Calculated properties

With r2SCAN, we obtain for SiC in Cm a volume of 10.5 Å³/atom. In the lab, SiC (24-layer polytype, R3m) shows a volume of 10.37 Å³/atom (diffraction).